Simulation summary

PET-OMat-S (machine-learned potential) predicts that TaVNi6 in Cmmm has an energy of formation of -0.28 eV per atom.

GGA-PBEsol predicts that RbSnAs in R3m, rhombohedral has a bulk modulus of 28 GPa.

r²SCAN predicts that InGaAl2P4 in Amm2, orthorhombic has a volume of 21.6 Å³ per atom.

rMGGAC gives Zn3S2Te in I-4m2, tetragonal a mean electron mass of 0.21 electron masses.

SevenNet-l3i5 (machine-learned potential) predicts that CdSn2O5 in Cmcm, orthorhombic has a lowest optical phonon at the zone centre (negative if imaginary) of 64.60 cm⁻¹.

HSE12 predicts that Nb3Mo4Cu in I4/mmm, tetragonal has a volume of 15.9 Å³ per atom.

HSEsol predicts that CdSbP in I212121, orthorhombic has a computed smallest direct gap of 1.397 eV.

BEEF-vdW gives Ta2PtTi3 in R-3m, rhombohedral a density of states within about 0.2 eV of the Fermi level of 0.694 states/eV per atom.

r²SCAN predicts that Ti2MoAl5 in Pmmm, orthorhombic has a density of states within about 0.2 eV of the Fermi level of 0.570 states/eV per atom.

r²SCAN predicts that Rb2FeBr4 in I4/mmm, tetragonal (remark: not the ground state; without LO-TO splitting) has a top optical phonon of 165 cm⁻¹.

r²SCAN predicts that WRuNi2 in I-4m2, tetragonal has a resistivity from phonons at 300 K (in the basal plane) of 21.94 μΩ cm, a resistivity from phonons at 300 K (along c) of 15.66 μΩ cm, an electron-phonon coupling constant λ of 0.325 and an electrons' mean free path at 300 K of 6.023 nm.

PET-MAD-S 1.6 (machine-learned potential) gives chalcopyrite CuInS2 in I-42d, tetragonal (+1.5% biaxial strain parallel to (001)) an energy relative to the unstrained cell of 1.649 meV/atom and a mean in-plane stress, positive in tension of 0.820 GPa.

GGA-PBEsol gives SrRuHgH6 in R3m, rhombohedral a computed band gap of 2.17 eV.

r²SCAN predicts that NaLi2WO3F3 in R3 has a volume of 11.2 Å³ per atom.

GGA-PBEsol gives In2Ga3N2As3 in Imm2, orthorhombic a shear modulus (Hill average) of 32.30 GPa, a Young's modulus (Hill average) of 86.23 GPa, a Poisson's ratio (Hill average) of 0.335, a Vickers hardness (empirical estimate) of 4.878 GPa, a longitudinal speed of sound in a polycrystal of 4.684 km/s and a transverse speed of sound in a polycrystal of 2.334 km/s.

DD-RSH-CAM gives Mg4TeO3 in P63mc a computed band gap of 4.33 eV.

GGA-PBEsol gives LaYSn2 in P4/mmm a lowest optical phonon at the zone centre (negative if imaginary) of 64.68 cm⁻¹.

SevenNet-l3i5 (machine-learned potential) predicts that CrCo5 in P-62m, hexagonal has an elastic constant C44 of 69.18 GPa, a Poisson's ratio (Hill average) of 0.312, a longitudinal speed of sound in a polycrystal of 5.418 km/s, a transverse speed of sound in a polycrystal of 2.831 km/s and an elastic Debye temperature of 429.4 K.

PET-OMat-S (machine-learned potential) predicts that Mn2Fe3 in Fmmm has a lowest optical phonon at the zone centre (negative if imaginary) of 61.24 cm⁻¹.

r²SCAN gives rutile SnO2 in P42/mnm, tetragonal (under uniaxial strain of +3.6% in the [001] direction) a mean transverse strain of -1.226 %.

DD-RSH-CAM predicts that SnSSe in P3m1, trigonal has a computed smallest direct gap of 1.980 eV.

GGA-PBEsol gives Mg2TiO4 in C2/m a volume of 11.6 Å³ per atom.

DFT-LDA gives BaRhCu2 in R3m a volume of 20.6 Å³ per atom.

r²SCAN predicts that InAl4As4P in R3m, rhombohedral has a hole mass (harmonic mean over directions) of 0.293 m_e.

Experimentally, Ti3B4 (Immm) has a = 3.259, b = 13.73, c = 3.032 Å (powder X-ray diffraction, on the paper's own axes) and a density of 4.56 g/cm³ (orthorhombic, theoretical density). r²SCAN predicts that Ti3B4 in Immm has a lattice constant a of 3.032 Å, a lattice constant b of 3.258 Å, a lattice constant c of 13.72 Å, a density of 4.579 g/cm³ and a mean distance to the nearest neighbour of 2.018 Å.

DFT-LDA gives Ge3SeTe2 in P3m1 (-1.2% biaxial strain in the (0001) plane) a volume of 24.1 Å³ per atom.

PET-OMat-S (machine-learned potential) predicts that Ga2Al3As4N in R3m, rhombohedral (remark: doubtful: the cell is unstable against strain in DFT) has an elastic constant C11 of 59.21 GPa, an elastic constant C12 of 108.3 GPa, an elastic constant C13 of 37.16 GPa, an elastic constant C33 of 161.5 GPa and an elastic constant C44 of 29.76 GPa.

GGA-PBEsol gives MgAg2Cu in I4/mmm, tetragonal (-2.4% biaxial strain parallel to (110)) (remark: without LO-TO splitting) a top optical phonon of 282 cm⁻¹.

HSE predicts that PtIr2Cu3 in P-6m2 (+0.75% biaxial strain in the (0001) plane) has a volume of 13.5 Å³ per atom.

HSE predicts that BaLu2Se4 in Fd-3m, cubic has a computed smallest direct gap of 3.358 eV.

HSE predicts that Mg2Zn2S3Te in R3m (-0.75% biaxial strain in the (0001) plane) has a lattice constant a of 4.004 Å, a lattice constant c of 40.41 Å, a density of 3.580 g/cm³, a mean distance to the nearest neighbour of 2.420 Å, a shortest distance from Zn to its first shell of neighbours of 2.344 Å and a longest distance from Zn to its first shell of neighbours of 2.421 Å.

HSE gives Mo3N in P6322, hexagonal (in the unit cell of Ti3N) a density of states within about 0.2 eV of the Fermi level of 0.538 states/eV per atom.